compound	space group	system	theory	volume [Å³ per atom]	experimental value
A15 Nb3Si	Pm-3n	-	PET-OMat-S (machine-learned potential)	16.8	Nb3Si (Pm-3m): volume = 18.79 Å³/atom (diffraction)
cubic zinc tungsten oxide Zn4WO7	F-43m	+2% (111) biaxial strain	SevenNet-l3i5 (machine-learned potential)	13.9	-
In2AlAsSb2	P3m1	at 2 GPa	DFT-PBEsol	29.5	-
1T-TiSe2	-	-	rev-vdW-DF2	21.4	volume = 21.60 Å³/atom (diffraction)
M'-YTaO4	P2/c	at 10 GPa	SevenNet-0+D3(BJ) (machine-learned potential)	11.7	YTaO4 (P2/c) at ambient pressure: volume = 12.21 Å³/atom (diffraction)
monoclinic SnGe3Se4	C2/m	-	DFT-r2SCAN	23.5	-
monoclinic cadmium tin oxide CdSnO3	Cm	-	SevenNet-l3i5 (machine-learned potential)	13.1	-
orthorhombic Ga3PAsSb	Imm2	-	DFT-PBE	24.7	-